Compound	Space group	System	Method	Remark	Result	measured
Ho<sub>3</sub>AlC<sub>3</sub>	No. 51	-	r2SCAN	4f moments left out	net magnetic moment μ 0.00 μB/atom	-
MnCu<sub>5</sub>	No. 12	-	r2SCAN	-	elastic shear modulus 56 GPa; Young's modulus 150 GPa	-
Li<sub>4</sub>TiS<sub>4</sub>	No. 121	(101)-oriented surface	r2SCAN	-	surface energy σ 0.37 J m-2	-
KYTe2	R-3m	-	HSE06	-	computed minimum direct band gap 3.02 eV	-
Ti<sub>6</sub>GeN	No. 166	-	r2SCAN	-	volume per atom 15.2 Å3/atom	-
K<sub>4</sub>Na<sub>2</sub>TeO<sub>6</sub>	No. 14	-	r2SCAN	-	enthalpy of formation -1.60 eV per atom	-
Na<sub>5</sub>GaGe<sub>2</sub>	No. 72	(110)-oriented surface	r2SCAN	-	work function Φ 2.38 eV	-
Na<sub>2</sub>Sn<sub>2</sub>Se<sub>3</sub>	No. 199	-	r2SCAN+rVV10	-	mass density 4.68 g/cm³; cohesion energy 3.25 eV per atom	-
Y3CoAl3	Cmcm	double counting: fixed, bands: pbesol, kelvin: 600	PBEsol+DMFT at 600 K with a fixed double counting	-	share of the density of states projected onto magnetic ions at the poorer gap edge in dynamical mean-field theory (0 if there is no gap or a wide band sets it) 0.00 %	-
monoclinic MgWO<sub>4</sub>	-	-	G0W0 with the Bethe-Salpeter equation (from r2SCAN)	-	computed optical energy gap from BSE on top of G0W0 4.33 eV; lowest direct exciton energy (G0W0+BSE) 4.36 eV; computed exciton binding energy included in the optical gap 1.08 eV	band gap 4.95 eV (77 K, excitation threshold of thermally stimulated luminescence)
SrPr<sub>2</sub>Si<sub>2</sub>S<sub>8</sub>	No. 9	-	r2SCAN	-	elastic shear modulus 17 GPa; Young's modulus 44 GPa	-
Sc<sub>3</sub>SiTe<sub>2</sub>	No. 12	-	r2SCAN+rVV10	-	elastic shear modulus 46 GPa; Young's modulus 114 GPa	-
fcc Ga	-	ISPIN = 1	r2SCAN	-	enthalpy of formation 0.14 eV per atom	-
Li<sub>3</sub>P<sub>11</sub>	No. 8	-	diffusion Monte Carlo on cohesion (with LDA's fixed nodes, against r2SCAN+rVV10)	-	change in cohesive energy on going from DFT to diffusion QMC -0.15 eV per atom	-
Ca2HgSb	Amm2	(110) surface	r2SCAN+rVV10	-	surface energy σ 0.73 J m-2	-
Ag<sub>2</sub>Au<sub>3</sub>	No. 83	(121)-oriented surface	r2SCAN	-	surface energy σ 0.91 J m-2	-